## Hf2Ge in I4/mcm, +3% uniaxial strain along [110], other dimensions held
r2SCAN results
DOS near EF (about ±0.2 eV): 0.381 states/eV per atom
σ_uniaxial (tensile > 0): 7.023 GPa

## tetragonal Rb₂InH₅ in P4/mmm
PBEsol results
harmonic mean of the directional hole effective masses: 0.689 m_e
Voigt–Reuss–Hill shear modulus: 11.81 GPa
VRH-averaged elastic modulus E: 28.84 GPa
single-crystal elastic constant C11: 33.34 GPa
single-crystal elastic constant C12: 1.21 GPa

## orthorhombic LaHfNO₂ in Imma, external pressure of 2.5 GPa
PBEsol results
remark: doubtful
effective mass of electrons: 0.72 m_e

## BaLa2Co in R-3m
TM results
DOS near EF (about ±0.2 eV): 0.955 states/eV per atom
mean Fermi velocity ⟨vF⟩: 3.003 10⁵ m/s

## tetragonal FeNi₂Ag in P4/mmm, at the lattice parameters of FePd₂Ag
PBEsol results
mean nearest-neighbor separation: 2.571 Å
mean distance between the nickel site and the 12 closest atoms: 2.736 Å

## CsCl-type FeAl
WC results
DOS near EF (about ±0.2 eV): 1.102 states/eV per atom
mean Fermi velocity ⟨vF⟩: 3.159 10⁵ m/s
spin polarisation near the Fermi level: -76.82 %
maximum site-projected spin moment: 0.710 μ_B
observed: ordered moment 0 μB (for Fe)

## orthorhombic PInO₃ in Pnma
HSE06 results
theoretical smallest direct gap: 3.197 eV

## orthorhombic YCo₂In in Pmma
PBEsol+DMFT results
largest long-lived d-shell local moment in the paramagnetic state: 0.914 μ_B
largest unscreened (instantaneous) d-shell local moment: 1.630 μ_B
mass enhancement m*/m: 2.427

## wolframite-type NiMoO₄ in P2/c, (001) in-plane biaxial strain of -3%, no out-of-plane cell relaxation
PBEsol results
maximum site-projected spin moment: 1.365 μ_B
energy relative to the unstrained structure: 24.78 meV atom⁻¹
mean in-plane stress σ∥ (positive = tensile): -13.26 GPa
observed: unstrained NiMoO4 (C2/m): ordered moment 1.62 μB (for Ni, 1.5 K, neutron powder diffraction)

## trigonal LaNiO₆Br in P312, spin-parallel state
revPBE0 results
maximum site-projected spin moment: 1.684 μ_B

## monoclinic Ti₆VAl₅ in P2/m
MACE-MPA-0 (machine-learned potential) results
cell volume per atom: 16 Å^3/atom

## 6H-ZnS, -1.5% uniaxial strain parallel to [112̄0]
r2SCAN results
theoretical smallest direct gap: 2.704 eV
observed: unstrained ZnS (6H, P63mc): band gap 3.84 eV

## orthorhombic Ca₈BiPTe₄Br₂ in C222
HSE06 results
cell volume per atom: 31 Å^3/atom

## MoCu5 in Cmmm
PBEsol results
cell volume per atom: 12 Å^3/atom

## monoclinic Cd₅SSeTe₃ in Cm
HSE06 results
enthalpy of formation: -0.6 eV atom⁻¹

## BaNbF6 in Fm-3m, on the lattice of SrNbF6
PBEsol+DMFT results
largest long-lived d-shell local moment in the paramagnetic state: 0.904 μ_B
largest unscreened (instantaneous) d-shell local moment: 1.285 μ_B

## orthorhombic InGa₂Al₄P₇ in Imm2
r2SCAN results
remark: doubtful
effective mass of electrons: 0.37 m_e

## monoclinic MnSnS₄ in P2/m, ferromagnetically ordered
r²SCAN+rVV10 results
lattice parameter a: 5.702 Å
b-axis lattice constant: 3.535 Å
c-axis length: 6.131 Å
ρ: 4.057 g/cm^3
mean nearest-neighbor separation: 2.411 Å
β (conventional cell): 90.31 degrees

## cubic UAs in Fm3̄m
PBEsol results
single-crystal elastic constant C12: 7.42 GPa
single-crystal elastic constant C44: 8.52 GPa
maximum site-projected spin moment: 1.843 μ_B
Voigt-Reuss-Hill Poisson ratio ν_VRH: 0.334
observed: ordered moment 2.25 μB (for U, low-temperature ordered state)

## tetragonal In₂CS in I4̄2d, +4.5% [110] uniaxial strain, lateral dimensions fixed
GLLB-SC results
effective mass of electrons: 0.08 m_e

## Ta5Mn4Ni in P4/mmm, +2% biaxial strain in the (001) plane
PBEsol results
DOS near EF (about ±0.2 eV): 0.617 states/eV per atom
energy relative to the unstrained structure: 12.56 meV atom⁻¹
mean in-plane stress σ∥ (positive = tensile): 7.192 GPa

## tetragonal Hf₃Te₂ in I4/mmm, (001) plane strained biaxially by +1.2%
TASK results
theoretical band gap: 0.0 eV

## Ti3MoAl2 in P-3m1, +1.5% uniaxial strain along [0001]
EAM (force field) results
cell volume per atom: 18 Å^3/atom

## tetragonal Ba₂TiNbO₆ in P4/mmm, [100], [001] shear strain component = +3.38%
WC results
DOS near EF (about ±0.2 eV): 0.208 states/eV per atom